Calculated properties

Task: estimate the evGW0@r2SCAN result for yttrium scandate (YScO3) (P21/m) (fixed LaScO3 cell).
Answer: calculated minimum vertical band gap 5.108 eV

Q: What does r2SCAN+D3(BJ)-ATM+SOC give for Ag2TlGaSSe3 (P1)?
A: The cell volume per atom is 25.5 Å³/atom.

Q: What does BEEF-vdW give for GaAl2As2Sb (Imm2) (ε_biax = +3.6% in the (010) plane)?
A: The cell volume per atom is 27.3 Å³/atom.

Task: estimate the HSE06 result for Si5GeSn4 (I-4m2) (P = 2 GPa).
Answer: volume change -2.728 %

Q: What does SevenNet-l3i5 (machine-learned potential) give for Ru2NiAl3 (Cmmm)?
A: The ΔEf is -0.73 eV atom⁻¹.

Q: What does r2SCAN give for Ag2InGaSe2Te2 (C2) (+2% biaxial strain in the (001) plane)?
A: The calculated minimum vertical band gap is 0.557 eV.

Task: estimate the r2SCAN result for LiAs3 (C2/m).
Answer: ρ 4.833 g cm⁻³, ⟨dNN⟩ 2.576 Å, a-axis lattice constant 6.097 Å, lattice parameter b 4.979 Å, c-axis length 5.865 Å and conventional-cell β 116.6 degrees

Q: What does PET-OMat-S (machine-learned potential) give for Ba4AsBr5 (Immm)?
A: The VRH shear modulus G is 9.90 GPa, the Hill-averaged Young's modulus is 25.07 GPa, the Poisson's ratio (Hill) is 0.266, the longitudinal sound velocity vl (polycrystalline) is 2.769 km s⁻¹, the speed of sound (shear waves, polycrystal) is 1.563 km s⁻¹ and the Debye temperature (elastic) is 149.0 K.

Task: estimate the SOGGA result for W2Ru3Pt3 (P-6m2).
Answer: ΔEf -0.20 eV atom⁻¹

Q: What does PBEsol give for HfTi3C2N2 (P4/mmm)?
A: The C33 is 611.0 GPa, the C44 is 189.0 GPa, the Poisson's ratio (Hill) is 0.203, the longitudinal sound velocity vl (polycrystalline) is 8.467 km s⁻¹, the speed of sound (shear waves, polycrystal) is 5.169 km s⁻¹ and the Debye temperature (elastic) is 782.9 K.

Q: What does PET-OMat-S (machine-learned potential) give for Ga2GeTe (I-42d) (ε_biax = +2% in the (001) plane) (remark: without LO-TO splitting)?
A: The top zone-centre optical mode is 262 cm-1.

Q: What does r2SCAN+rVV10 give for D022 VNi3?
A: The ΔEf is -0.23 eV atom⁻¹.

Q: What does HSE06 give for BaPbZnO2Br2 (Cm)?
A: The calculated VBM–CBM gap is 3.93 eV.

Q: What does LDA give for NiAu2In (P4/mmm) (remark: doubtful: it includes the strain energy of another functional's geometry)?
A: The ΔEf is -0.09 eV atom⁻¹.

Task: estimate the r2SCAN result for Co2ZrGe2 (I4/mmm).
Answer: lowest optical-branch frequency at the BZ center (negative for an imaginary mode) 139.4 cm-1

Task: estimate the PBEsol result for BaSr3Mg2Sb3As (Cm) (remark: doubtful).
Answer: static k value 16.5

Q: What does optB88-vdW+U give for CrSnO2 (P63/mmc)?
A: The DOS within ~0.2 eV of EF is 0.104 states/eV per atom, the spin polarization ratio near the Fermi energy is 1.13 % and the maximum site-projected spin moment is 3.028 μ_B.

Q: What does BEEF-vdW give for Ti5Pd (Cmmm)?
A: The ΔEf is -0.16 eV atom⁻¹.

Task: estimate the MS1 result for ZrHfPt (P4/nmm).
Answer: DOS within ~0.2 eV of EF 0.515 states/eV per atom

Q: What does DD-r2SCANH give for Ga2AlPAs2 (I-4m2) (+1.6% (001) biaxial strain, out-of-plane dimension fixed)?
A: The calculated minimum vertical band gap is 1.915 eV.

Task: estimate the r2SCAN+D4+SOC result for CsRbCd2P2 (P4mm) (ε_biax = -0.8% in the (001) plane).
Answer: cell volume per atom 28.3 Å³/atom

Task: estimate the SOGGA result for chalcopyrite silver gallium selenide.
Answer: cell volume per atom 24.0 Å³/atom
In the lab, it shows a volume of 24.42 Å³/atom (diffraction).

Q: What does EAM (force field) give for Co3Cu (P4/mmm)?
A: The C44 is 95.53 GPa, the Poisson's ratio (Hill) is 0.329, the longitudinal sound velocity vl (polycrystalline) is 5.215 km s⁻¹, the speed of sound (shear waves, polycrystal) is 2.633 km s⁻¹ and the Debye temperature (elastic) is 391.5 K.

Q: What does DD-RSH-CAM give for Ba2ZnO2Br2 (C2/m) (fixed Sr2ZnO2Br2 cell)?
A: The calculated VBM–CBM gap is 6.89 eV.

Task: estimate the HSE06 result for CdZn5S4Se2 (P3m1) (shear strain of +2.25% between the [11-20] and [1-100] directions).
Answer: calculated minimum vertical band gap 1.781 eV, elastic strain energy 0.975 meV atom⁻¹ and shearing stress (τ) 0.635 GPa

Task: estimate the HISS result for WNi2 (P6/mmm).
Answer: Debye temperature (elastic) 394.2 K

Q: What does vdW-DF-C09 give for CaAg4P2 (Cmmm) (+1.6% biaxial strain in the (001) plane)?
A: The DOS within ~0.2 eV of EF is 0.259 states/eV per atom, the elastic strain energy is 3.611 meV atom⁻¹ and the mean in-plane stress σ∥ (positive = tensile) is 1.925 GPa.

Task: estimate the r2SCAN result for KAu2SbSe4 (I-42m) (remark: doubtful: it relaxed to a cell whose proportions differ from the given one's by over 8%).
Answer: cell volume per atom 28.5 Å³/atom

Q: What does Tersoff (force field) give for SiGe (P-4m2) (+2% uniaxial strain along [100])?
A: The elastic strain energy is 3.796 meV atom⁻¹ and the σ (uniaxial, tension positive) is 2.870 GPa.

Q: What does PET-MAD-S 1.6 (machine-learned potential) give for CaZnSbH (R-3m)?
A: The bulk elastic modulus is 45 GPa.

Task: estimate the r2SCAN result for Tl2PdO2 (Cmc21).
Answer: calculated VBM–CBM gap 0.39 eV

Task: estimate the r2SCAN result for TaPtSi (Pnma) (remark: without LO-TO splitting).
Answer: top zone-centre optical mode 430 cm-1